First-principles data

LiAg3Cl4 (space group I-42m), (100) surface, 5.8 Å film by hybrid DFT (HSE06) -> calculated band gap E_g 4.00 eV
TiWB2 (space group Amm2), (110) surface, 5.5 Å film by hybrid DFT (HSE06) -> calculated band gap E_g 0.00 eV
K2MnI5 (space group I4mm), (100) surface, 12.5 Å film by hybrid DFT (HSE06) -> calculated band gap E_g 0.72 eV
(100)-oriented SnGe₄C surface (space group I4̄m2), 7.6 Å layer with hydrogen surface passivation by DFT (LDA) -> calculated band gap E_g 0.00 eV
barium copper arsenide (BaCu₄As₂) (space group R3̄m) by hybrid DFT (HSE06) -> calculated band gap E_g 0.00 eV
barium tin telluride (BaSn₂Te₃) (space group C2/c), (010) surface plane, t_film = 9.9 Å by DFT (LDA) -> calculated band gap E_g 0.74 eV
scandium telluride (ScTe) (space group P6₃/mmc), (112̄0) surface plane, t_film = 6.1 Å by HISS -> calculated band gap E_g 0.00 eV
SrRh2Sn2 (space group P4/nmm), (100) surface, 4.5 Å film by hybrid DFT (HSE06) -> calculated band gap E_g 0.00 eV
nickel tungsten oxide (NiWO₄) (space group P2₁/c), (010) surface plane, t_film = 4.7 Å by vdW-DF-cx -> calculated band gap E_g 0.87 eV [lab value: bulk NiWO4 (monoclinic wolframite, P2/c): band gap 3.0 eV (powder, 300 K, optical absorption)]
In₂Sb₄Se₄Te₅ (space group Cm), free-standing 2D crystal, 1 layer thick by HSEsol -> calculated band gap E_g 0.72 eV
Mo4BSi (space group P4/mcc), (101) surface, 7.4 Å film by DFT (PBEsol) -> calculated band gap E_g 0.00 eV
(100)-oriented ordered In₀.₂Ga₀.₈As₀.₈Sb₀.₂ surface (space group Imm2), t_film = 4.1 Å by DFT (PBEsol) -> calculated band gap E_g 0.96 eV
ordered MgAs₀.₅P₃.₅ (space group P1) by DFT (PBEsol) -> calculated band gap E_g 0.25 eV
Zr₃S₂Se₄ (space group C2/m), free-standing 2D crystal, 3 layers thick by vdW-DF -> calculated band gap E_g 0.60 eV
tantalum molybdenum nitride (TaMoN₂) (space group P3̄m1), (101̄0) surface plane, t_film = 12.4 Å by DFT (PBEsol) -> calculated band gap E_g 0.00 eV
CuLi₄ intermetallic (space group I4/m) by WC -> calculated band gap E_g 0.00 eV
half-Heusler TiPtGe (space group F-43m) by evGW0@r2SCAN -> calculated band gap E_g 1.46 eV
MgZr₃Co₂ intermetallic (space group P4/mmm) by hybrid DFT (HSE06) -> calculated band gap E_g 0.00 eV
(010)-oriented Ga₃PAs₂ surface (space group Cmc2₁), t_film = 10.2 Å by HSE12 -> calculated band gap E_g 1.96 eV
Cs₆TeSO₈F₂ (space group F4̄3m) by DD-PBE0 -> calculated band gap E_g 6.56 eV
Au2GaTe3 (space group Cc) by TASK -> calculated band gap E_g 0.00 eV
Al2GeO5 (space group Cmcm), (001) surface, 4.7 Å film by DFT (PBEsol) -> calculated band gap E_g 2.38 eV
uranium nickel phosphide (UNi₂P₂) (space group I4/mmm), (100) surface plane, t_film = 3.7 Å by DFT (PBEsol) -> calculated band gap E_g 0.00 eV
TaCuZn₂ intermetallic (space group Cmmm) by DFT (r2SCAN) -> calculated band gap E_g 0.00 eV
(100)-oriented MgLa₂SiO₆ surface (space group I4/m), t_film = 10.7 Å by optPBE-vdW -> calculated band gap E_g 3.64 eV
lithium barium magnesium silicide (Li₂BaMg₂Si₂) (space group R3̄m), (101̄0) surface plane, t_film = 5.2 Å by hybrid DFT (HSE06) -> calculated band gap E_g 0.00 eV
(112̄0)-oriented Ga₄AlN₂As₃ surface (space group R3m), t_film = 3.7 Å by hybrid DFT (HSE06) -> calculated band gap E_g 2.74 eV
YAgCu intermetallic (space group I4mm), (110) surface plane, t_film = 12.5 Å by hybrid DFT (HSE06) -> calculated band gap E_g 0.00 eV
radium calcium tungsten oxide (Ra₂CaWO₆) (space group Fm3̄m), (110) surface plane, t_film = 12.0 Å by hybrid DFT (HSE06) -> calculated band gap E_g 3.77 eV
Cu3AgSb4S8 (space group Pm) by DFT (LDA) -> calculated band gap E_g 0.79 eV
strontium copper germanide (SrCuGe) (space group I4₁md) by HSEsol -> calculated band gap E_g 0.00 eV
NbNiCuAl intermetallic (space group I4̄m2) by BLYP -> calculated band gap E_g 0.00 eV